DFT results

* tetragonal Gd5Pd2Sb in I4/mcm, no. 140: r2SCAN density 8.80 g/cm³, energy above competing phases 32 meV/atom, cohesive energy 4.63 eV/atom, states at Fermi level 0.95 per eV per atom
* cubic PbUF6 in Fm-3m, no. 225: HSE06 theoretical least direct gap 3.61 eV, theoretical band gap with spin-orbit coupling 3.22 eV
* cubic Ca3Pt4Cd8 in Fm-3m, no. 225: r2SCAN energy of the cheapest swap of two unlike atoms 0.55 eV
* cubic Cd2Zn in Fm-3m, no. 225: HSE06 theoretical band gap 0.00 eV
* tetragonal CuHg2GaSe4 in I-42m, no. 121: r2SCAN volume 25.5 Å³/atom
* tetragonal FeZn in P4/mmm, no. 123: r2SCAN energy of formation -0.01 eV/atom
* monoclinic Cu2NiO4 in C2/c, no. 15, (11-1)-oriented surface: r2SCAN work function 5.74 eV
* spinel ZnIn2O4 in Fd-3m: r2SCAN+rVV10 net moment 0.00 μB/atom
* monoclinic Er2Pd5Au5 in C2/m, no. 12: r2SCAN energy of formation -0.66 eV/atom
* monoclinic Ni7Si3 in C2/m, no. 12, F in an interstitial position: r2SCAN volume that one added F atom takes up 15.3 Å³, change of the cell's net moment with one F atom added 0.00 μB
* GdNiGa2 in Cmmm, (100) surface: r2SCAN surface energy 1.50 J/m2
* Pb3O4 in Pbam: a calculation of effective masses (r2SCAN on HSE06's structure, without spin-orbit coupling) density-of-states mass of the electrons 0.89 mₑ, density-of-states mass of the holes 0.82 mₑ, mean hole mass 0.78 mₑ, electrons' least distance to the next band, among the states near their edge 0.00 eV, electron mass in the lightest direction 0.50 mₑ, electron mass in the heaviest direction 0.77 mₑ
* tetragonal Mg30CdZnO32 in P4/mmm, no. 123: r2SCAN bulk modulus 167 GPa
* purple plague (AuAl2): r2SCAN bulk modulus 119 GPa
* triclinic PtGe15Te8Se8 in P1, no. 1: r2SCAN bulk modulus 26 GPa
* CsCl-type LaZn, (110)-oriented surface: RPBE adsorption energy of OH by RPBE -1.78 eV, adsorption energy of Cl by RPBE -2.44 eV, adsorption energy of Cl less that of OH by RPBE -0.657 eV
* alpha-bismuth arsenate: an optimally tuned hybrid (PBE-based, with a spin-orbit correction) theoretical excess of the least direct gap over the band gap, by the optimally tuned hybrid 0.11 eV
* trigonal PdTeSe in P3m1, no. 156: optB86b-vdW barrier to sliding 17.58 meV/Å², barrier to sliding, at the harder gap if there are two 17.58 meV/Å²
* monoclinic Zr8N5 in C2/m, no. 12, (100)-oriented surface: r2SCAN surface energy 2.40 J/m2
* GaAlAsP in I212121: HSE06 volume 21.6 Å³/atom
* cubic MgPd6In in Fm-3m, no. 225: r2SCAN energy of formation -0.47 eV/atom
* M-neodymium tantalate: r2SCAN bulk modulus 150 GPa
* orthorhombic Pb2Pa2O7 in Cmmm, no. 65: an optimally tuned hybrid (PBE-based, with a spin-orbit correction) theoretical excess of the least direct gap over the band gap, by the optimally tuned hybrid 0.48 eV
* orthorhombic HgCd3As2Br2 in Pmma, no. 51: r2SCAN volume 30.9 Å³/atom
* Ho5CuS4 in C2/m, (201) surface: r2SCAN surface energy 1.00 J/m2
* orthorhombic UTi3Tc4 in Pmmm, no. 47: r2SCAN density 10.22 g/cm³, energy above competing phases 50 meV/atom, cohesive energy 6.04 eV/atom, states at Fermi level 0.82 per eV per atom
* RbYS2 in R-3m: DD-r2SCANH with spin-orbit coupling theoretical band gap 4.06 eV; vs measured: RbYS2 (R-3m): band gap 4.04 eV (doped, band edge in photoluminescence excitation)
* tetragonal ScMo2Al4 in I4/mmm, no. 139, (001)-oriented surface: r2SCAN surface energy 2.06 J/m2
* tetragonal CePd5As in P4/mmm, no. 123, (001)-oriented surface: r2SCAN work function 5.17 eV
* Sr3Cu4Ge4 in Immm: r2SCAN energy of formation -0.44 eV/atom
* orthorhombic K2MoF5 in P2_12_12_1, no. 19: r2SCAN+U largest atomic moment 1.69 μB, magnetisation 0.00 T, lead of parallel spins over the best other order -8 meV per magnetic atom
* B2 FeCo in Pm-3m, no. 221, (110)-oriented surface, slab: large: RPBE adsorption energy of H by RPBE -0.456 eV, adsorption energy of CO by RPBE -1.48 eV, adsorption energy of H less that of CO by RPBE 1.02 eV